DFT results

We ran DFT (PBEsol) on rhombohedral ordered ZnSe0.25Te0.75 in R3m and found that its density is 5.655 g/cm³, its mean distance to the nearest neighbour is 2.556 Å, its lattice constant a is 4.221 Å, its lattice constant c is 41.29 Å and its mean distance from the Zn site to its 4 nearest neighbours is 2.585 Å.

We ran DFT (PBE) on tetragonal Al3As2Sb in I-4m2 ((001) plane strained biaxially by +2%, remaining dimensions unchanged) and found that its energy relative to the unstrained cell is 8.371 meV/atom and its mean in-plane stress, positive in tension is 2.510 GPa.

When rutile germanium(IV) oxide is calculated with r2SCAN meta-GGA, the density is 6.223 g/cm³, the mean distance to the nearest neighbour is 1.877 Å, the lattice constant a is 4.411 Å, the lattice constant c is 2.870 Å and the mean distance from the Ge site to its 6 nearest neighbours is 1.888 Å. Measurements on GeO2 (P42/mnm) find a density of 6.24 g/cm³ (tetragonal) and a = 4.395, c = 2.86 Å (X-ray diffraction).

We ran DFT (PBE) on HfTiO4 in P21/c and found that its shortest distance from Ti to its first shell of neighbours is 1.957 Å and its longest distance from Ti to its first shell of neighbours is 2.037 Å.